Computed values

| Compound | Space group | Case | Method | Result | experiment |
|---|---|---|---|---|---|
| MnBr2 | P-3m1 | transition: Néel | r²SCAN+rVV10 fit to orders | Curie-Weiss temperature from energy mapping -29 K | Curie-Weiss temperature -2 K |
| monoclinic Cr₂F₅ | C2/c | - | r²SCAN+U fit to orders | Curie-Weiss temperature from energy mapping -13 K | Curie-Weiss temperature -95 K (from the magnetic susceptibility) |
| orthorhombic Mn₂F₅ | Imma | - | r²SCAN+U fit to orders | Curie-Weiss temperature from energy mapping 444 K | Mn2F5 (phase not stated): Curie-Weiss temperature -45 K (magnetic susceptibility) |
| tetragonal K₂MnCl₅ | P4/mmm | transition: Néel | r²SCAN+U fit to orders | Curie-Weiss temperature from energy mapping -211 K; spin-wave bandwidth (total-energy mapping method) 27 meV; magnon velocity from energy mapping 20.6 km/s | - |
| monoclinic Rb₂TiVF₆ | C2/m | transition: Curie | r²SCAN+U fit to orders | Curie-Weiss temperature from energy mapping -636 K; spin-wave bandwidth (total-energy mapping method) 180 meV | - |
| orthorhombic TlSr₂MnO₅ | Ima2 | transition: Néel | r²SCAN+U fit to orders | Curie-Weiss temperature from energy mapping -348 K; spin-wave bandwidth (total-energy mapping method) 39 meV; magnon velocity from energy mapping 22.8 km/s | - |
| monoclinic Cr₂O₅ | C2/m | transition: Néel | r²SCAN+U fit to orders | Curie-Weiss temperature from energy mapping -307 K; spin-wave bandwidth (total-energy mapping method) 184 meV; magnon velocity from energy mapping 41.9 km/s | Cr2O5 (phase not stated): Curie-Weiss temperature -140 K |
| AgFe2Cl7 | C2/c | transition: Néel | r²SCAN+U+rVV10 fit to orders | Curie-Weiss temperature from energy mapping -414 K; spin-wave bandwidth (total-energy mapping method) 38 meV; magnon velocity from energy mapping 16.4 km/s | - |
| triclinic MnCrO₃ | P1̄ | transition: Néel | r²SCAN fit to orders | Curie-Weiss temperature from energy mapping -306 K; spin-wave bandwidth (total-energy mapping method) 62 meV; magnon velocity from energy mapping 13.8 km/s | MnCrO3 (ilmenite type, triclinic): Curie-Weiss temperature -380 K (fit above 130 K, Curie-Weiss fit) |
| tetragonal KMnAs | P4/nmm | transition: Néel | r²SCAN+rVV10 fit to orders | Curie-Weiss temperature from energy mapping -2026 K; spin-wave bandwidth (total-energy mapping method) 135 meV; magnon velocity from energy mapping 38.7 km/s | - |
| Cs3Cr2Cl9 | R3m | transition: Néel | r²SCAN+U fit to orders | Curie-Weiss temperature from energy mapping 0.0 K | - |
| Mn7O8 | Fm-3m | transition: Curie | r²SCAN+U fit to orders | Curie-Weiss temperature from energy mapping -329 K | - |
| K2MnF5 | P4/mmm | transition: Néel | r²SCAN+U fit to orders | Curie-Weiss temperature from energy mapping -190 K | - |
| MgVO2 | P-3m1 | transition: Néel | r²SCAN+rVV10 fit to orders | Curie-Weiss temperature from energy mapping -2471 K | - |
| O3-LiCrO₂ | - | transition: Néel | r²SCAN+U fit to orders | Curie-Weiss temperature from energy mapping -278 K | Curie-Weiss temperature -570 K (α-NaFeO2 type) |
| orthorhombic LiFeF₄ | Cmmm | transition: Néel | r²SCAN+U fit to orders | Curie-Weiss temperature from energy mapping -27 K | - |
| triclinic K₂MnP₂O₇ | P1 | transition: Néel | r²SCAN+U fit to orders | Curie-Weiss temperature from energy mapping -12 K | - |
| orthorhombic Fe₂O₃ | Cmc2₁ | transition: Néel | r²SCAN+U fit to orders | Curie-Weiss temperature from energy mapping -1725 K | Fe2O3 (α, R-3c): Curie-Weiss temperature -2940 K (from susceptibility well above the Néel temperature) |
| rhombohedral LiPdF₃ | R3c | transition: Néel | r²SCAN fit to orders | Curie-Weiss temperature from energy mapping -320 K; spin-wave bandwidth (total-energy mapping method) 80 meV; magnon velocity from energy mapping 28.9 km/s | - |
| Rb2MnCl5 | P4/mmm | transition: Néel | r²SCAN+U+rVV10 fit to orders | Curie-Weiss temperature from energy mapping -213 K; spin-wave bandwidth (total-energy mapping method) 28 meV; magnon velocity from energy mapping 21.0 km/s | - |
| hexagonal CsCrF₄ | P6̄2m | - | r²SCAN+U fit to orders | Curie-Weiss temperature from energy mapping -73 K | Curie-Weiss temperature -145 K (from the magnetic susceptibility) |
| monoclinic NiVO(PO₄) | C2/c | transition: Curie | r²SCAN+U fit to orders | Curie-Weiss temperature from energy mapping 62 K | - |
| LiFeO2 | I-42d | transition: Néel | r²SCAN+U fit to orders | Curie-Weiss temperature from energy mapping -1158 K; spin-wave bandwidth (total-energy mapping method) 115 meV; magnon velocity from energy mapping 38.6 km/s | - |
| monoclinic CoF₃ | P2₁/c | transition: Néel | r²SCAN+U fit to orders | Curie-Weiss temperature from energy mapping -613 K; spin-wave bandwidth (total-energy mapping method) 76 meV; magnon velocity from energy mapping 25.9 km/s | - |